Simulation summary

Crystal  Symmetry  System  lab value  Functional  Remark  Result
B2SeS2  I4_1md, #109  -  -  DFT (r2SCAN)  -  polaron-renormalized electron effective mass 0.57 mₑ
HfO2  Pca2_1, #29  tin atom occupying a hafnium lattice site (Sn(Hf)), growth conditions most conducive to defect formation  -  r2SCAN with HSE06 band edges  further charges may be stable  E_form (E_F at midgap) 0.53 eV
K2PdBr4  P4/mmm  holes  -  HSE06 with spin–orbit coupling  -  S at carrier concentration 1e+18 cm⁻³ and T = 600 K 768 μV/K; S at carrier concentration 1e+19 cm⁻³ and T = 600 K 570 μV/K; S at carrier concentration 1e+20 cm⁻³ and T = 600 K 372 μV/K; S at carrier concentration 1e+21 cm⁻³ and T = 600 K 180 μV/K
Ga4Ir2RhLa  R-3m, #166  Mössbauer signal from 193Ir nuclei  -  DFT (r2SCAN)  -  Ir quadrupole splitting 0.02 mm/s
Ba4Te3  R-3m, #166  -  -  r2SCAN+rVV10  -  Ba 5d contribution to N(E_F) in states per eV per Ba atom 0.38; Te 5s contribution to N(E_F) in states per eV per Te atom 0.001; Te 5p contribution to N(E_F) in states per eV per Te atom 0.021
Sc4SnC2Sb  P-6m2  -  -  DFT (r2SCAN)  -  daylight transmission at 10 nm thickness 29 %
α-IrLi2O3  C2/m, #12  -  ordered moment 0.4 μB (for Ir, 5.9 K, neutron powder diffraction)  r2SCAN+D3  -  μ_spin(Ir) 0.00 μ_B
Ba3IrC4  C2/m  -  -  DFT (r2SCAN)  -  EFG tensor eigenvalue V_zz for Ir -77.7 ×10²¹ V/m²; asymmetry parameter of the electric field gradient at Ir 0.09; modulus of the iridium nuclear quadrupole coupling e²Qq/h 1534 MHz; highest Ir NQR frequency 768 MHz
CoFe4B2P  I4/mcm, #140  -  -  r2SCAN with spin–orbit coupling  -  B orbital magnetic moment (spin quantization axis along a) -0.002 μ_B; P orbital magnetic moment (spin quantization axis along a) -0.001 μ_B
V4InSe8  F-43m, #216  -  -  r2SCAN with spin–orbit coupling  -  magneto-crystalline anisotropy energy density K_MCA -0.52 MJ/m³; magneto-crystalline anisotropy energy E_MCA -0.23 meV per magnetic atom
AuNiMn2N  P4/mmm, #123  -  -  r2SCAN with spin–orbit coupling  -  orbital moment per Mn atom (M ∥ c) 0.002 μ_B; Mn orbital moment for magnetization along [110] -0.005 μ_B
ceria (CeO2)  Fm-3m, #225  zirconium atom occupying a cerium lattice site (Zr(Ce)), growth conditions most conducive to defect formation  -  r2SCAN with HSE06 band edges  -  energy of formation for net charge +3 with the electron chemical potential at the VBM -2.19 eV; energy of formation for net charge +2 with the electron chemical potential at the VBM -1.52 eV; energy of formation for net charge +1 with the electron chemical potential at the VBM 0.09 eV; energy of formation for net charge 0 with the electron chemical potential at the VBM 0.61 eV